Computed values

| formula | space group | case | measured | theory | remark | result |
|---|---|---|---|---|---|---|
| clausthalite (lead selenide) | - | (001) face, 12.2 Å film | bulk PbSe (Fm-3m): band gap = 0.27 eV (powder, diffuse reflectance) | DFT (PBE) | - | calculated electronic band gap 1.05 eV |
| Ga2TeSe | R3m | neutral Ga vacancy (next to 1 Ga and 3 Te), 28-atom cell, from the pure elements | - | PBE+D3(BJ) | - | E_f 2.15 eV |
| ReMoS3Se | Pm | nanosheet, 1 layer | - | PBE+D3(BJ) | - | cleavage energy 0.58 J/m^2 |
| PtHfS2Se2 | Pm | nanosheet, 2 layers | - | r2SCAN+D3(BJ) | doubtful | ionization potential 5.37 eV |
| PbSi3C3Sn | Pm | - | - | PET-OMAD-S (machine-learned potential) | - | highest Γ-point phonon frequency of the simulation cell 868.6 cm-1 |
| InSe (indium monoselenide) | Pnnm | (001) face, 10.3 Å film | - | DFT (PBEsol) | - | ionization potential 5.35 eV |
| GeSi2 | C2/m | neutral H at an interstitial site, 36-atom cell, Ge-rich | - | DFT (PBE) | - | E_f 1.45 eV |
| RbTlO | P4/nmm | (100) surface, 5.1 Å film | - | DFT (PBEsol) | - | average nearest-neighbor distance 2.286 Å; film thickness (nucleus to nucleus) 2.817 Å; closest atom–atom distance 2.055 Å |
| MoS2 (molybdenum disulfide) | - | nanosheet | - | HSE06 hybrid DFT | - | calculated maximum bandgap in the neighbourhood of the Fermi energy 2.209 eV; calculated energy gap between occupied and unoccupied states 2.209 eV |
| PbSn3Co4Nb4 | P-43m | neutral Co vacancy, 24-atom cell, from the pure elements | - | DFT (PBEsol) | - | E_f 2.90 eV |
| CdCl2 (cadmium chloride) | R-3m | - | band gap = 6.4 eV (single crystal, near-normal-incidence reflectance) | HSE06@PBE | - | calculated electronic band gap 4.75 eV |
| Ga5Mo2(100) surface | P4/mbm | 9.1 Å film | - | DFT (PBE) | - | average nearest-neighbor distance 2.623 Å; film thickness (nucleus to nucleus) 8.521 Å; closest atom–atom distance 2.548 Å |
| Ge2N2O | Imm2 | - | - | HSE06@PBE | - | calculated minimum direct band gap 4.112 eV |
| ordered SrSe0.5S0.5(110) surface | P4/mmm | 12.4 Å film | - | PBE+D3(BJ) | - | calculated electronic band gap 2.41 eV |
| epsilon-FeSi-type nickel monosilicide | - | substitutional Bi on the Si site, 6.25% Bi | - | DFT (PBEsol) | - | D(E) averaged from about 0.4 eV below to about 0.4 eV above E_F 0.355 states/eV per atom |
| Sn2Ge2SeTe3 | Cm | (010) surface, 10.8 Å film | - | LAK | - | ionization potential 4.70 eV |